Computed values

compound & symmetry & system & theory & volume [A^3/atom] & experimental value \\
\hline
trigonal TiMo$_{2}$S$_{2}$Se$_{4}$ & P3m1 & external pressure of 0.5 GPa & r2SCAN+rVV10 & 19.7 & - \\
rhombohedral AsNi$_{2}$GaO$_{6}$ & R3 & - & HSE06 & 9.5 & - \\
tetragonal Fe$_{2}$Ni$_{9}$As & P4/mmm & external pressure of 7.5 GPa & optPBE-vdW & 11.0 & - \\
orthorhombic Ca$_{2}$LaIr & Cmcm & - & r²SCAN & 31.7 & - \\
tetragonal PbPtN & P4$_{2}$/mmc & - & LAK & 20.6 & - \\
rhombohedral VCoNiSi$_{3}$ & R3m & uniaxial strain ∥ [1$\bar{1}$00]: +1.5% & r²SCAN & 13.1 & - \\
trigonal CdZn$_{5}$Se$_{4}$Te$_{2}$ & P31m & +0.8% (0001) biaxial strain & HSE06 & 26.2 & - \\
Cs2NaIrCl6 & Fm-3m & - & PBEsol & 26.5 & - \\
monoclinic ZnSb$_{2}$O$_{6}$ & C2/m & external pressure of 20 GPa & HSE06 & 10.7 & ZnSb2O6 (P42/mnm) at ambient pressure: volume 11.19 Å³/atom (diffraction) \\
orthorhombic MnVO$_{4}$ & Pmc2$_{1}$ & - & CHGNet 0.3.0 (machine-learned potential) & 11.2 & - \\
HfIr5Al4 & P4/mmm & +0.75% uniaxial strain along [001] & r²SCAN & 14.2 & - \\
triclinic Sc$_{4}$AsTeSe$_{3}$ & P1 & Cm atomic arrangement & r²SCAN & 23.6 & - \\
GdSH & P-6m2 & - & r²SCAN & 15.7 & - \\
monoclinic FeCo$_{3}$Pd & P2$_{1}$/m & - & EAM (force field) & 12.1 & - \\
rhombohedral In$_{4}$Al$_{2}$P$_{3}$Sb$_{2}$As & R3 & - & r²SCAN & 27.1 & - \\
rhombohedral BaGa$_{2}$GeO$_{6}$ & R3 & ordering with R3 symmetry, 33% of pairs unlike & PBEsol & 14.2 & - \\
trigonal AgPtB & P$\bar{3}$m1 & - & r²SCAN & 13.4 & - \\
orthorhombic In$_{2}$GaBP$_{4}$ & Amm2 & - & r²SCAN & 20.3 & - \\
monoclinic Ir$_{2}$Ge$_{3}$ & C2/c & - & PET-OMat-S (machine-learned potential) & 18.1 & - \\
Y2Ru2O7 & Fd-3m & -3% biaxial strain in the (001) plane & MACE-MPA-0 (machine-learned potential) & 11.9 & - \\
cubic Cu$_{4}$HF$_{3}$ & Pm$\bar{3}$m & - & PBEsol & 10.6 & - \\
KBaHgBi & F-43m & - & TM & 35.7 & - \\
tetragonal WCoNi$_{2}$ & I4/mmm & - & PBEsol & 11.4 & - \\
Mg2Cu3SbO6 & R-3c & -0.8% biaxial strain in the (10-10) plane & MACE-MPA-0+D3(BJ) (machine-learned potential) & 11.9 & - \\
Mo8Cr & I4/mmm & -1% biaxial strain in the (001) plane & PET-OMAD-S (machine-learned potential) & 14.7 & - \\
rhombohedral Y$_{7}$LuC$_{3}$N & R3m & external pressure of 1.5 GPa & PBEsol & 21.0 & - \\
Pd6CuAuIn2 & P-1 & -0.8% biaxial strain in the (001) plane & HSE06 & 15.7 & - \\
3R-CaSi$_{2}$ & - & - & MACE-MPA-0 (machine-learned potential) & 22.0 & CaSi2 (P-3m1): volume 22.25 Å³/atom (diffraction) \\
monoclinic Pt$_{3}$Ag$_{7}$ & C2/m & +1.5% (001) biaxial strain & PBEsol & 16.2 & - \\
Mg3Hg3Se5Te & P3m1 & - & SG4 & 28.5 & - \\
rhombohedral CsOsF$_{6}$ & R$\bar{3}$m & - & AM05 & 18.8 & - \\
rhombohedral BiAlO3 & R3c & -1% biaxial strain in the (10-10) plane & r²SCAN & 10.9 & - \\